When PtCo2FeN [P4/mmm, #123] (-2% biaxial strain in the (001) plane) is calculated with DFT (PBEsol), the lattice constant a is 3.664 Å, the lattice constant c is 3.878 Å, the density is 12.21 g/cm³, the mean distance to the nearest neighbour is 2.005 Å, the shortest distance from Fe to its first shell of neighbours is 1.939 Å and the longest distance from Fe to its first shell of neighbours is 1.939 Å.

We ran r2SCAN+rVV10 on rhombohedral CrCl3 and found that its lattice constant a is 5.952 Å, its lattice constant c is 17.16 Å, its density is 2.996 g/cm³ and its mean distance to the nearest neighbour is 2.343 Å. Experiment gives CrCl3 (R-3) a = 5.942, c = 17.333 Å (rhombohedral layered, 225 K, hexagonal setting, single crystal diffraction). Experiment gives CrCl3 (hexagonal) a density of 2.87 g/cm³ (298 K).

We ran r2SCAN meta-GGA on HfAu2 [I4/mmm] (at 6 GPa) and found that its lattice constant a is 3.506 Å, its lattice constant c is 8.633 Å, its density is 17.91 g/cm³, its mean distance to the nearest neighbour is 2.864 Å, its shortest distance from Hf to its first shell of neighbours is 2.869 Å and its longest distance from Hf to its first shell of neighbours is 2.872 Å. Measurements on HfAu2 (MoSi2 type, I4/mmm) at ambient pressure find a = 3.527, c = 8.663 Å.

We ran r2SCAN meta-GGA on AlRbSe2O8 [P-3m1, #164] (at 12 GPa) and found that its lattice constant a is 5.136 Å, its lattice constant c is 6.718 Å, its density is 4.310 g/cm³, its mean distance to the nearest neighbour is 1.724 Å, its shortest distance from O to its first shell of neighbours is 1.615 Å and its longest distance from O to its first shell of neighbours is 1.620 Å.

We ran r2SCAN meta-GGA on WNb [Amm2, #38] and found that its lattice constant a is 3.215 Å, its lattice constant b is 4.569 Å, its lattice constant c is 13.74 Å, its density is 13.66 g/cm³, its mean distance to the nearest neighbour is 2.760 Å and its shortest distance from Nb to its first shell of neighbours is 2.758 Å.

We ran r2SCAN meta-GGA on Zn2V3 [I4/mmm, #139] (+0.5% uniaxial strain along [110]) and found that its lattice constant a is 2.531 Å, its lattice constant c is 20.87 Å, its density is 7.046 g/cm³, its mean distance to the nearest neighbour is 2.531 Å, its shortest distance from V to its first shell of neighbours is 2.531 Å and its longest distance from V to its first shell of neighbours is 2.768 Å.

We ran r2SCAN+D3(BJ) on ordered Hf0.75Ti0.25Se2 [R-3m, #166] and found that its lattice constant a is 7.402 Å, its lattice constant c is 18.92 Å, its density is 6.742 g/cm³, its mean distance to the nearest neighbour is 2.613 Å, its shortest distance from Hf to its first shell of neighbours is 2.652 Å and its longest distance from Hf to its first shell of neighbours is 2.654 Å.

We ran r2SCAN meta-GGA on PtCdBa [P4/nmm, #129] and found that its lattice constant a is 4.525 Å, its lattice constant c is 8.018 Å, its density is 8.997 g/cm³, its mean distance to the nearest neighbour is 3.029 Å, its shortest distance from Pt to its first shell of neighbours is 2.869 Å and its longest distance from Pt to its first shell of neighbours is 2.869 Å.

When VNiLa2O6 [R-3, #148] (at 3 GPa) is calculated with r2SCAN meta-GGA, the lattice constant a is 5.516 Å, the lattice constant c is 13.23 Å, the density is 6.910 g/cm³, the mean distance to the nearest neighbour is 2.023 Å, the shortest distance from O to its first shell of neighbours is 1.915 Å and the longest distance from O to its first shell of neighbours is 2.024 Å.

When Ga2CuPtSr [P4/nmm, #129] (+1% biaxial strain in the (001) plane) is calculated with r2SCAN meta-GGA, the lattice constant a is 4.453 Å, the lattice constant c is 9.803 Å, the density is 8.298 g/cm³, the mean distance to the nearest neighbour is 2.666 Å, the shortest distance from Sr to its first shell of neighbours is 3.274 Å and the longest distance from Sr to its first shell of neighbours is 3.787 Å.

When TlLi2BiCl6 [R-3] is calculated with HSE06 hybrid DFT, the lattice constant a is 6.660 Å, the lattice constant c is 23.23 Å, the density is 3.573 g/cm³, the mean distance to the nearest neighbour is 2.638 Å, the shortest distance from Tl to its first shell of neighbours is 3.262 Å and the longest distance from Tl to its first shell of neighbours is 3.262 Å.

We ran HSE06 hybrid DFT on ZrRb2I3Br3 [R-3m, #166] (at 2 GPa) and found that its lattice constant a is 7.730 Å, its lattice constant c is 37.44 Å, its density is 4.538 g/cm³, its mean distance to the nearest neighbour is 2.934 Å, its shortest distance from Rb to its first shell of neighbours is 3.659 Å and its longest distance from Rb to its first shell of neighbours is 4.680 Å.

We ran r2SCAN meta-GGA on PtBiSe [Pmn21] and found that its lattice constant a is 4.149 Å, its lattice constant b is 5.312 Å, its lattice constant c is 6.501 Å, its density is 11.20 g/cm³, its mean distance to the nearest neighbour is 2.644 Å and its shortest distance from Pt to its first shell of neighbours is 2.594 Å.

We ran r2SCAN meta-GGA on Sc2SbTe [R-3m, #166] and found that its lattice constant a is 4.165 Å, its lattice constant c is 20.49 Å, its density is 5.492 g/cm³ and its mean distance to the nearest neighbour is 2.924 Å.

When ScY3O6 [R-3, #148] is calculated with HSE06 hybrid DFT, the lattice constant a is 9.421 Å, the lattice constant c is 10.96 Å, the density is 4.823 g/cm³, the mean distance to the nearest neighbour is 2.150 Å, the shortest distance from O to its first shell of neighbours is 2.103 Å and the longest distance from O to its first shell of neighbours is 2.332 Å.

We ran r2SCAN meta-GGA on B7Bi3As2Sb2 [R3m] and found that its lattice constant a is 3.699 Å, its lattice constant c is 63.46 Å, its density is 7.260 g/cm³ and its mean distance to the nearest neighbour is 2.209 Å.

We ran DFT (PBEsol) on CaCu2GeTe4 [Fmm2, #42] and found that its lattice constant a is 9.148 Å, its lattice constant b is 9.149 Å, its lattice constant c is 11.31 Å, its density is 5.265 g/cm³ and its mean distance to the nearest neighbour is 2.644 Å.

When Au2CdGeS4 [Pmn21] (-0.8% biaxial strain in the (100) plane) is calculated with r2SCAN meta-GGA, the lattice constant a is 7.918 Å, the lattice constant b is 7.142 Å, the lattice constant c is 6.535 Å, the density is 6.356 g/cm³, the mean distance to the nearest neighbour is 2.296 Å and the shortest distance from Cd to its first shell of neighbours is 2.541 Å.

When Si2HCl5 [P21/c, #14] (+2.4% uniaxial strain along [001]) is calculated with HSE06+D3, the lattice constant a is 7.403 Å, the lattice constant b is 12.68 Å, the lattice constant c is 10.40 Å, the density is 1.681 g/cm³, the mean distance to the nearest neighbour is 1.894 Å and the shortest distance from Cl to its first shell of neighbours is 2.031 Å.

We ran HSE06 hybrid DFT on chalcopyrite ZnSiP2 [I-42d, #122] and found that its lattice constant a is 5.403 Å, its lattice constant c is 10.46 Å, its density is 3.379 g/cm³, its mean distance to the nearest neighbour is 2.285 Å, its shortest distance from Zn to its first shell of neighbours is 2.380 Å and its longest distance from Zn to its first shell of neighbours is 2.380 Å. As measured, it has a = 5.4, c = 10.441 Å (chalcopyrite, 298 K) and a density of 3.39 g/cm³ (X-ray).

We ran r2SCAN meta-GGA on Si3As4 [P-43m, #215] (-1.5% uniaxial strain along [111]) and found that its lattice constant a is 5.310 Å, its density is 4.260 g/cm³, its mean distance to the nearest neighbour is 2.383 Å, its shortest distance from As to its first shell of neighbours is 2.380 Å, its longest distance from As to its first shell of neighbours is 2.401 Å and its mean transverse strain is 0.259 %.

When MnPdNi [C2/m] is calculated with r2SCAN meta-GGA, the lattice constant a is 9.422 Å, the lattice constant b is 2.824 Å, the lattice constant c is 6.387 Å, the density is 9.108 g/cm³, the mean distance to the nearest neighbour is 2.535 Å and the β of the conventional cell is 109.2 °.

We ran r2SCAN+rVV10 on ReMo3Se4Te4 [Pm, #6] and found that its lattice constant a is 5.969 Å, its lattice constant b is 3.383 Å, its lattice constant c is 13.69 Å, its density is 7.812 g/cm³, its mean distance to the nearest neighbour is 2.592 Å and its β of the conventional cell is 90.02 °.

When GaFe6Ge [P4/mmm, #123] (-1.5% biaxial strain in the (001) plane) is calculated with DFT (PBEsol), the lattice constant a is 3.539 Å, the lattice constant c is 7.331 Å, the density is 8.634 g/cm³, the mean distance to the nearest neighbour is 2.502 Å, the shortest distance from Fe to its first shell of neighbours is 2.502 Å and the longest distance from Fe to its first shell of neighbours is 2.551 Å.